Within r2SCAN+rVV10, PbZn4S2Se3 (space group R3m) is found to have a formation energy from the elements of -0.8 eV/atom.

Cd2Mg3ZnS6 (space group Cm) was studied in SevenNet-0 (machine-learned potential), where its θD from the mean sound velocity equals 289.6 K.

Within DFT-r2SCAN, VInSbF6 (space group P3) (+2% biaxial strain in the (0001) plane, other dimensions held) is found to have a computed electronic band gap of 1.4 eV.

Ni2CuSn (space group P4/mmm) was studied in MACE-MPA-0 (machine-learned potential), where its volume equals 13 A^3/atom. Experimentally, Ni2CuSn (Fm-3m) has a volume of 13.05 Å³/atom (diffraction).

Within DFT-PBEsol, Ba2ZrPbO6 (space group I4/m) is found to have a volume of 15 A^3/atom.

Within DFT (LDA), YAgSn2S4 (space group P2/m) (+2% uniaxial strain along [001]) is found to have a volume of 22 A^3/atom.

Within DFT-HSE06, ordered Hf0.5Ti2.5MoGa2 (space group C2/m) (+1.6% biaxial strain in the (001) plane) is found to have a volume of 16 A^3/atom.

Within WC, Y2PdN2 (space group I4/mmm) is found to have an average DOS within approximately ±0.2 eV of the Fermi level of 0.069 states/eV per atom.

Within HSE12s, Ti2N (space group P-3m1) (remark: doubtful: the cell is unstable against strain in DFT) is found to have a Voigt–Reuss–Hill shear modulus of 98.06 GPa, a Hill-averaged Young's modulus of 254.6 GPa, a C11 of 448.1 GPa, a C12 of 67.69 GPa, a C13 of 102.5 GPa and a C33 of 452.9 GPa.

In2AlP2As (space group I-4m2) (-0.8% biaxial strain in the (001) plane) was studied in PET-OMAD-S+D3(BJ) (machine-learned potential), where its softest optical mode frequency at q = 0 (negative if unstable) equals 49.98 cm-1, its orientation-averaged phonon thermal conductivity at 300 K equals 15.64 W/(m·K), its κ_lat ⊥ c at 300 K equals 17.99 W/(m·K) and its isotropic average of the lattice thermal conductivity tensor at 300 K in the absence of isotopic disorder equals 15.66 W/(m·K).

Within optB88-vdW, Li2PbGeTeS2Se (space group Cm) (remark: doubtful) is found to have a directional harmonic mean hole mass ⟨1/mh*⟩⁻¹ of 0.444 mₑ.

ordered ScP0.25As0.75 (space group Cmmm) (+3% uniaxial strain along [010]) was studied in r2SCAN-L, where its average DOS within approximately ±0.2 eV of the Fermi level equals 0.109 states/eV per atom.